Computed values

| formula | space group | case | method | remark | result | observed |
|---|---|---|---|---|---|---|
| cesium rubidium tin fluoride CsRbSnF6 | P3m1, No. 156 | - | DFT (LDA) | - | calculated band-gap energy 5.60 eV | - |
| Ge5 Si3 | P3m1, No. 156 | (0001) in-plane biaxial strain of +1.5%, no out-of-plane cell relaxation | Tersoff (force field) | - | strain-induced change in total energy 6.156 meV/atom; avg. in-plane stress (+ = tension) 2.968 GPa | - |
| Cd1 Se2 Te2 Zn3 | Pm, No. 6 | at 1 GPa | r²SCAN+D4 | doubtful | hole effective mass m_h* harmonically averaged over directions 0.475 m_e | - |
| tin titanium oxide SnTi2O6 | C2, No. 5 | biaxial ε_∥ = +1.5%, (001) plane | rigid-ion Morse (force field) | doubtful: this method may have relaxed the cell to another structure than the given one | cell volume per atom 20.9 A^3/atom | - |
| copper cobalt tin selenide (Cu2CoSnSe4) | C2, No. 5 | - | PET-OMat-S (machine-learned potential) | - | cell volume per atom 23.2 A^3/atom | Cu2CoSnSe4 (I-42m): volume 22.72 Å³/atom (diffraction) |
| B1 Cr6 Si1 Sn1 | P-6, No. 174 | - | DFT-PBEsol | - | cell volume per atom 11.8 A^3/atom | - |
| willemite-II silicon nitride | I-43d, No. 220 | +3.38% shear, axes [001] and [110] | DFT-PBE | doubtful | hole effective mass m_h* harmonically averaged over directions 1.262 m_e | - |
| C2 Hf1 Si1 | R3m, No. 160 | biaxial ε_∥ = +3%, (0001) plane | DFT-PBEsol | doubtful | electron band mass 0.88 m_e | - |
| wurtzite aluminum nitride | P63mc, No. 186 | - | MACE-MPA-0 (machine-learned potential) | - | G_Hill 107.5 GPa; VRH Young's modulus 267.8 GPa; C11 360.7 GPa; C12 133.0 GPa; C13 90.20 GPa; C33 262.7 GPa | shear modulus 131 GPa (ceramic, average over several tests, plate impact tests), Young's modulus 350 GPa (hexagonal, ceramic), C11 390 GPa (wurtzite), C12 148.5 GPa (single crystal, ultrasonic pulse-echo), C13 100 GPa, C33 402 GPa (wurtzite, Brillouin scattering) |
| cesium yttrium mercury selenide CsYHgSe3 | Cmcm, No. 63 | - | DFT (LDA) | - | cell volume per atom 29.2 A^3/atom | volume 30.65 Å³/atom (153 K, diffraction) |
| Bi1 Ge2 Sb1 Se5 | P3m1, No. 156 | - | rev-vdW-DF2 | - | average DOS within approximately ±0.2 eV of the Fermi level 0.125 states/eV per atom | - |
| 2H-silicon | - | +2.4% strain along the [1-100] axis, no transverse cell relaxation | CHGNet 0.3.0 (machine-learned potential) | without LO-TO splitting | maximum zone-center phonon frequency (no LO-TO splitting) 375 1/cm | unstrained Si (4-layer polytype, P63/mmc): highest zone-centre phonon 516 cm⁻¹ (powder, Raman at room temperature) |
| barium zincate (BaZnO2) | P3121, No. 152 | (0001) in-plane biaxial strain of +1.5%, no out-of-plane cell relaxation | rigid-ion Morse (force field) | - | strain-induced change in total energy 4.201 meV/atom; avg. in-plane stress (+ = tension) 2.517 GPa | - |
| Pb11Si | P1 | - | rev-vdW-DF2 | doubtful: it includes the strain energy of another functional's geometry | formation energy per atom 0.08 eV atom⁻¹ | - |
| zinc-blende SnGe | - | - | DFT-PBEsol | - | cell volume per atom 28.6 A^3/atom | - |
| Hf1 Mo1 Se3 Te1 | P3m1, No. 156 | +3.38% shear, axes [11-20] and [0001] | rev-vdW-DF2 | - | average DOS within approximately ±0.2 eV of the Fermi level 0.376 states/eV per atom; strain-induced change in total energy 0.735 meV/atom; tangential stress 0.288 GPa | - |